r2SCAN+rVV10 predicts that AmNaCs₂Cl₆ in #225 has a calculated bandgap of 0.61 eV.
DFT-HSE06 predicts that CaSiO₃ in #14 has a calculated bandgap of 6.74 eV.
DFT-r2SCAN predicts that GaZnSr₂ in #123 has a calculated bandgap of 0.00 eV.
DFT-HSE06 gives Tl3Br7F in Cm a calculated bandgap of 0.25 eV.
DFT-HSE06 predicts that InAu₂Sb in #38 has a calculated bandgap of 0.00 eV.
DFT-HSE06 predicts that Ca₂PI in #166 has a calculated bandgap of 2.35 eV.
DFT-HSE06 predicts that Ba₄GeBi in #15 has a calculated bandgap of 0.00 eV.
DFT-r2SCAN gives Sn₂CrTi₆ in #189 a calculated bandgap of 0.00 eV.
DFT-HSE06 predicts that Au₆Rb₄S₅ in #190 has a calculated bandgap of 2.44 eV.
DFT-HSE06 gives Ga₇Cu₃Se₁₂ in #8 a calculated bandgap of 0.46 eV.
DFT-r2SCAN gives LiAgTcF6 in P-31c a calculated bandgap of 2.42 eV.
DFT-HSE06 predicts that Hg₃AsSe₄Br in #186 has a calculated bandgap of 1.91 eV. When it is measured, the optical gap is 2.1 eV (taken as an indirect gap, at an unstated temperature, from a Tauc plot of absorption, on a single crystal).
DFT-HSE06 gives AgS₂Cl in #12 a calculated bandgap of 0.88 eV.
DFT-HSE06 gives KVS₂O₈ in #148 a calculated bandgap of 3.36 eV.
DFT-HSE06 gives Hg2Cd3SeS4 in I-4m2 a calculated bandgap of 1.04 eV.
DFT-r2SCAN predicts that MnFe2Zn in P4/mmm has a calculated bandgap of 0.00 eV.
DFT-r2SCAN predicts that La6AgGa5 in Immm has a calculated bandgap of 0.00 eV.
DFT-HSE06 predicts that CaPtO3 in P6322 has a calculated bandgap of 3.78 eV.
DFT-HSE06 gives Pu₃Pa₂ThP₆ in #12 a calculated bandgap of 0.00 eV.
DFT-r2SCAN predicts that Al₃CoW₉C₃ in #194 has a calculated bandgap of 0.00 eV.
DFT-HSE06 predicts that Bi2CuZrS5 in Cmc21 has a calculated bandgap of 0.00 eV.
r2SCAN+rVV10 predicts that In₂Te₃ in #169 has a calculated bandgap of 1.13 eV. Experiment gives In2Te3 (F-43m) a band gap of 1.0 eV (298 K).
r2SCAN+rVV10 predicts that Hf₂CCl₂ in #164 has a calculated bandgap of 0.00 eV.
DFT-HSE06 gives HfFeF₆ in #71 a calculated bandgap of 4.07 eV.
DFT-HSE06 gives C₁₀H₁₆Ga₂ in #14 a calculated bandgap of 4.43 eV.
DFT-r2SCAN predicts that ZnAu₂La in #62 has a calculated bandgap of 0.00 eV.
r2SCAN+rVV10 predicts that CrFeCs₂S₄ in #70 has a calculated bandgap of 0.69 eV.
DFT-HSE06 gives Cd6RhO8 in Fm-3m a calculated bandgap of 0.94 eV.
DFT-HSE06 gives K3NaP2O7 in C2221 a calculated bandgap of 6.41 eV.
DFT-HSE06 gives IrBa₃LiO₆ in #15 a calculated bandgap of 1.65 eV.
r2SCAN+U+rVV10 gives Ce₂NiF₁₀·8H₂O in #14 a calculated bandgap of 0.90 eV.
r2SCAN+rVV10 gives C₁₈H₁₃BF₂N₂O₃ in #2 a calculated bandgap of 1.57 eV.